Hg5Sn3Se8 [R-3m] was studied in HSE06, where its volume equals 24.5 Å³ per atom.

Within PBEsol, CoRuAu2 [I-4m2] (in the unit cell of RuRhAu2) (remark: without LO-TO splitting) is found to have a top optical phonon of 176 cm⁻¹.

Within B3LYP, tetradymite (Bi2Te2S) [R-3m] (strained +2.4% in shear between [11-20] and [0001]) is found to have a calculated smallest direct gap of 1.146 eV. When unstrained Bi2Te2S (R-3m) is measured, the band gap is 0.22 eV (polycrystal, from the Seebeck coefficient against temperature).

Within r2SCAN-L, CaPd2PSi [I4mm] is found to have a volume of 17.1 Å³ per atom.